Task: estimate the SevenNet-0 (machine-learned potential) result for PbTi<sub>2</sub>HfO<sub>6</sub> [P4/mmm].
Answer: lowest optical phonon frequency at Γ (imaginary shown as negative) -205.8 1/cm

Task: estimate the LDA result for Cd<sub>3</sub>GaC [Pm-3m].
Answer: atomic volume 18.5 Å3/atom

Task: estimate the LDA result for BN [Fm-3m].
Answer: polycrystalline shear modulus in the Voigt-Reuss-Hill approximation 358.6 GPa, E<sub>VRH</sub> 835.6 GPa, total-energy difference E − E_R3m 1644 meV atom⁻¹ and Poisson's ratio (Voigt–Reuss–Hill average) 0.165
When BN (cubic, F-43m) is measured, the Poisson's ratio is 0.15. When BN (phase not stated) is measured, the Young's modulus is 85.91 GPa (ceramic, 296 K, hot-pressed, parallel orientation). When BN (zincblende, F-43m) is measured, the shear modulus is 410 GPa (ceramic, resonance ultrasound spectroscopy with micromechanics correction).

Task: estimate the PBEsol result for B20 NiSi [P2<sub>1</sub>3].
Answer: N(E<sub>F</sub>) 0.311 states/eV per atom and total-energy difference E − E_Pnma 85.42 meV atom⁻¹

Q: What does PBE give for Nb4BPSe2 [P-3m1]?
A: The atomic volume is 16.5 Å3/atom.

Q: What does PBEsol give for NaInO<sub>2</sub> [R-3m] (same cell size and shape as AgInO<sub>2</sub>)?
A: The stiffness matrix element C11 is 173.9 GPa, the stiffness matrix element C12 is 67.92 GPa, the stiffness matrix element C13 is 65.32 GPa, the stiffness matrix element C33 is 297.5 GPa and the stiffness matrix element C44 is -37.52 GPa.

Q: What does LAK give for La<sub>2</sub>Ni<sub>2</sub>In [P4/mbm] (sheared by +4.5% between the [110] and [001] axes)?
A: The DOS within ~0.2 eV of E<sub>F</sub> is 0.670 states/eV per atom.

Q: What does PBE give for ordered AlTa<sub>0.5</sub>Nb<sub>0.5</sub>O<sub>4</sub> [Cm] (-1.2% biaxial strain parallel to (010))?
A: The distance from oxygen to the furthest atom in its first coordination sphere is 2.167 angstrom and the strain along the (010) plane normal is 0.788 %.

Task: estimate the r2SCAN result for MnFePt6 [P4/mmm] (+1.5% uniaxial strain along [110], other dimensions held).
Answer: average distance from each atom to its closest neighbor 2.751 angstrom, distance from platinum to the closest atom in its first coordination shell 2.750 angstrom and distance from platinum to the furthest atom in its first coordination sphere 2.796 angstrom

Task: estimate the LDA result for NiSc [Pm-3m].
Answer: atomic volume 14.6 Å3/atom
When it is measured, the volume is 15.94 Å³/atom (diffraction).

Q: What does HSEsol give for a sheet of In2TeSe (+1.5% biaxial strain in its plane)?
A: The calculated direct gap E<sub>g</sub>,dir is 1.758 eV.

Task: estimate the PBE result for cubic GaN (remark: without LO-TO splitting).
Answer: highest-frequency Γ mode without LO–TO splitting 518 1/cm
Measurements on it find a highest zone-centre phonon of 552 cm⁻¹.

Q: What does SevenNet-0 (machine-learned potential) give for CoGe [F-43m]?
A: The incompressibility is 110 GPa.

Task: estimate the PBE result for Co5F5NaO3 [Cm] (-3% [010] uniaxial strain) (remark: not the ground state).
Answer: a 10.71 angstrom, lattice parameter b 5.813 angstrom, length of lattice vector c 6.262 angstrom, calculated density 4.711 g/cm3, average distance from each atom to its closest neighbor 1.975 angstrom and distance from oxygen to the closest atom in its first coordination shell 1.844 angstrom

Task: estimate the PET-MAD-S 1.6 (machine-learned potential) result for NiZnGa<sub>2</sub> [P-3m1] (pressure: 4 GPa).
Answer: lowest optical phonon frequency at Γ (imaginary shown as negative) 123.8 1/cm

Q: What does PBE give for ZrTiMo2Si4 [Pmm2] (+2% uniaxial strain along [001], other dimensions held)?
A: The DOS within ~0.2 eV of E<sub>F</sub> is 0.600 states/eV per atom, the strain energy E<sub>s</sub> is 4.045 meV atom⁻¹ and the uniaxial stress σ (positive in tension) is 3.999 GPa.

Task: estimate the r2SCAN result for Sr<sub>2</sub>Tl<sub>2</sub>NP [Pmmm] (pressure: 1 GPa).
Answer: distance from strontium to the furthest atom in its first coordination sphere 3.317 angstrom and relative change in volume ΔV/V<sub>0</sub> -2.580 %

Task: estimate the r2SCAN+SOC result for a two-dimensional structure of InScS<sub>3</sub> (remark: doubtful).
Answer: ionization energy 7.08 eV

Q: What does PBEsol give for Co<sub>3</sub>Fe [P4/mmm] (remark: not the ground state)?
A: The DOS within ~0.4 eV of E<sub>F</sub> is 1.627 states/eV per atom, the spin polarization near the Fermi level is -20.68 % and the highest spin magnetic moment among all atomic sites is 2.611 μB.

Task: estimate the LDA result for thiospinel MnCr<sub>2</sub>S<sub>4</sub> (remark: not the ground state).
Answer: highest spin magnetic moment among all atomic sites 4.001 μB
In the lab, it shows an ordered moment of 4.7 μB (powder, for Mn, 4.2 K, neutron diffraction).

Task: estimate the PBEsol result for Cu2PdSn [F-43m] (on the lattice of Cu2NiSn).
Answer: DOS within ~0.2 eV of E<sub>F</sub> 0.284 states/eV per atom and avg. Fermi velocity v<sub>F</sub> 11.32 10⁵ m/s

Task: estimate the vdW-DF-C09 result for ScLuTi<sub>2</sub>O<sub>6</sub> [P-3m1].
Answer: DOS within ~0.2 eV of E<sub>F</sub> 0.454 states/eV per atom, spin polarization near the Fermi level 52.06 % and highest spin magnetic moment among all atomic sites 0.461 μB

Task: estimate the HSE06 result for tetragonal SrHfO<sub>3</sub> [I4/mcm].
Answer: calculated band-gap energy 5.66 eV
Measurements on SrHfO3 (cubic perovskite, Pm-3m) find a band gap of 6.1 eV.

Q: What does PET-OMat-S (machine-learned potential) give for Ba<sub>8</sub>Sb<sub>4</sub>OH<sub>2</sub> [I4/mmm] (+2.4% biaxial strain parallel to (001))?
A: The atomic volume is 36.4 Å3/atom.

Task: estimate the PBE result for Zr<sub>2</sub>Ta<sub>3</sub>C<sub>5</sub> [C2/m].
Answer: DOS within ~0.2 eV of E<sub>F</sub> 0.291 states/eV per atom

Task: estimate the HSE06@PBE result for a two-dimensional structure of SnSe.
Answer: electron affinity (EA) 3.24 eV

Q: What does r2SCAN give for Mn<sub>3</sub>Ga [P2<sub>1</sub>/m] (remark: doubtful: the run may have ended in a false, metastable or unconverged electronic or spin state)?
A: The net magnetization is 0.00 μ_B/atom.
In the lab, Mn3Ga (tetragonal D0_22, I4/mmm) shows a saturation moment per atom of 0.25 μB (approximate value).

Q: What does LDA give for ordered GaTe<sub>0.25</sub>Se<sub>0.25</sub>S<sub>0.5</sub> [Pm]?
A: The ΔH<sub>f</sub> is -0.49 eV/atom.

Q: What does HSE06@PBE give for GeS2O6 [P21/c]?
A: The calculated band-gap energy is 4.85 eV.

Q: What does PBEsol give for ordered Cd<sub>0.75</sub>Zn<sub>0.25</sub>S [Cm] (ε = +2.4% along [100], all other strain components zero)?
A: The hole effective mass m<sub>h</sub>* harmonically averaged over directions is 0.337 mₑ, the strain energy E<sub>s</sub> is 3.675 meV atom⁻¹ and the uniaxial stress σ (positive in tension) is 2.304 GPa.

Q: What does SevenNet-0 (machine-learned potential) give for Sn<sub>2</sub>ZnO<sub>3</sub> [Cmm2] (remark: doubtful: it relaxed to a cell whose proportions differ from the given one's by over 8%)?
A: The ΔH<sub>f</sub> is -1.25 eV/atom.

Task: estimate the MACE-MPA-0 (machine-learned potential) result for TaCoTi [P3m1].
Answer: ΔH<sub>f</sub> -0.01 eV/atom